DFT results

BaAl4 [I4/mmm], +4.5% biaxial strain in the (001) plane by PBE+D3 → volume per atom 25 Å³/atom
monoclinic NbLuO<sub>4</sub> [P2/c] by DFT (PBEsol) → volume per atom 12 Å³/atom
B1 RbCl, external pressure of 6 GPa by DFT (PBE) → volume per atom 30 Å³/atom; vs lab value: RbCl (Fm-3m) at ambient pressure: volume 35.63 Å³/atom (diffraction)
tetragonal HgKRbO<sub>2</sub> [I4mm], [001] axis strained uniaxially by -1.2% by PET-OMAD-S+D3(BJ) (machine-learned potential) → volume per atom 21 Å³/atom
trigonal W<sub>2</sub>TeO<sub>9</sub> [P-3m1] by DFT (PBEsol) → volume per atom 14 Å³/atom
monoclinic SnSi<sub>2</sub> [C2/m] by GFN1-xTB (tight binding) → volume per atom 24 Å³/atom
Mg3Be3Zn2S8 [C2/m], at 2 GPa by DFT (PBE) → volume per atom 17 Å³/atom
orthorhombic NiPtFe<sub>2</sub> [Cmmm], [001] axis strained uniaxially by -2% by DFT (PBE) → volume per atom 13 Å³/atom